Simulation summary

Formula; Space group; System; Theory; Remark; Result; measured
Ag2SrBaP2; P-3m1; -; HSE06; -; computed band gap 0.7 eV; -
CuNiLa2; Fm-3m; -; OFR2; doubtful: it includes the strain energy of another functional's geometry; energy relative to the P21/m structure 81.52 meV/atom; -
FeLaO3; Pm-3m; -; PET-OMat-S (machine-learned potential); without LO-TO splitting; highest zone-center phonon frequency 612 cm⁻¹; FeLaO3 (Pnma): highest zone-centre phonon = 641.9 cm⁻¹ (powder, 80 K, Raman)
Ba2SeH2; I4/mmm; ε_[100] = -1.6%, uniaxial; r2SCAN; -; "energy relative to the unstrained cell 1.550 meV/atom; uniaxial stress, positive in tension -1.172 GPa"; -
PtPd3CoCu5; Pmm2; -; r2SCAN; -; net magnetic moment 0.2 μB per atom; -
Mg3PdAu5Zn3; Imm2; +1.5% uniaxial strain along [100]; PBEsol; -; "density of states within about 0.4 eV of the Fermi level 0.263 states/eV per atom; energy relative to the unstrained cell 0.868 meV/atom; uniaxial stress, positive in tension 0.786 GPa"; -
MnIrCoAl; P42/mmc; -; PBEsol; -; volume 12 Å³ per atom; -
MoTaC2; P-6m2; -; PET-OMat-S (machine-learned potential); -; volume 11 Å³ per atom; -
Cd4PbTe5; R-3m; at 3 GPa; LDA; -; computed band gap 0.0 eV; -
SrGa6; Pm-3m; -; r2SCAN; -; formation energy 0.0 eV per atom; -
GeBi2Sb2Se7; P-3m1; -; r2SCAN+rVV10; without LO-TO splitting; highest zone-center phonon frequency 203 cm⁻¹; -
cubic perovskite MnTlF3; -; -; r2SCAN; -; mean electron effective mass 0.48 electron masses; -
IrSeBr; Pmmn; under 3 GPa pressure; BEEF-vdW; -; computed band gap 0.0 eV; -
Zr2C; P-3m1; -; MN12-SX; -; computed band gap 0.0 eV; -
Ag2USi2; I4/mmm; -; PET-OMat-S (machine-learned potential); -; lowest optical phonon at the zone centre (negative if imaginary) 93.41 cm⁻¹; -
PtDySb; I-4m2; under 3 GPa pressure; PBEsol; -; "density of states within about 0.4 eV of the Fermi level 1.756 states/eV per atom; largest spin moment on one atom 4.722 μB"; -
GaTlF6; R-3; in the InGaF6 lattice; r2SCAN; -; "elastic constant C33 88.89 GPa; elastic constant C44 48.60 GPa; longitudinal speed of sound in a polycrystal 3.512 km/s; transverse speed of sound in a polycrystal 2.033 km/s; elastic Debye temperature 286.3 K"; -
CuNi2; P-3m1; +1.5% biaxial strain parallel to (0001); PBEsol+DMFT; -; "largest lasting moment of a d shell in the paramagnet 0.297 μB; largest instantaneous moment of a d shell 1.021 μB; mass enhancement of the quasiparticles 2.223"; -
Ge2H6O2S; Cmcm; ε_[010] = -1.5%, uniaxial; HSE06+D3; -; longest distance from Ge to its first shell of neighbours 1.517 Å; -
omega-phase Ti; -; -; SCAN; -; computed band gap 0.0 eV; Ti (P63/mmc): band gap = 0 eV (a metal, no gap)
Pb5Mg2S5Se2; Cm; in the Mg2Cd5S5Se2 lattice; HSE06; -; "computed smallest direct gap 1.739 eV; median energy of the optical transitions 4.089 eV"; -
CrLi2Br4; C2/m; +0.8% biaxial strain parallel to (010); PBEsol; -; mean electron effective mass 1.13 electron masses; -
C4H3Cl2NS; P21/c; at 1.5 GPa; TASK; -; computed smallest direct gap 3.666 eV; -
PdCd; Pm-3m; on the lattice of PdIn; rSCAN; doubtful; mean Fermi velocity 8.215 10⁵ m/s; -
ordered GaP0.5As0.5; Cm; +3% biaxial strain in (010), no Poisson relaxation; LDA; -; computed band gap 0.4 eV; unstrained GaP0.5As0.5 (alloy, F-43m): band gap = 2.0 eV (300 K)
PbCs2F2Br2Cl2; Fmmm; -; PET-MAD-S 1.6 (machine-learned potential); -; lowest optical phonon at the zone centre (negative if imaginary) -38.51 cm⁻¹; -
LuNiSi; I41md; -; PBEsol; -; "density 8.666 g/cm³; mean distance to the nearest neighbour 2.464 Å; lattice constant a 3.872 Å; lattice constant c 13.38 Å; mean distance from the Lu site to its 12 nearest neighbours 2.955 Å"; -
Cu3Cr; I4/mmm; in the CrAl3 lattice; PBEsol+SOC; -; "density of states within about 0.4 eV of the Fermi level 0.444 states/eV per atom; largest spin moment on one atom 3.551 μB; largest orbital moment on one atom, in size 0.018 μB"; -
KO; Cmce; ε_[100] = +0.75%, uniaxial; LDA; -; computed band gap 2.6 eV; -
ordered In0.4Ga0.6P; Imm2; +1.6% biaxial strain in (100), no Poisson relaxation; HSE06; -; "mean distance to the nearest neighbour 2.427 Å; shortest distance from Ga to its first shell of neighbours 2.393 Å; longest distance from Ga to its first shell of neighbours 2.430 Å"; -
Fe5Ga2Si; I4/mmm; -; r2SCAN; -; net magnetic moment 1.2 μB per atom; -
SnMgP2O8; C2/m; +1% biaxial strain parallel to (010); MACE-MPA-0 (machine-learned potential); -; "energy relative to the unstrained cell 0.966 meV/atom; mean in-plane stress, positive in tension 1.274 GPa"; -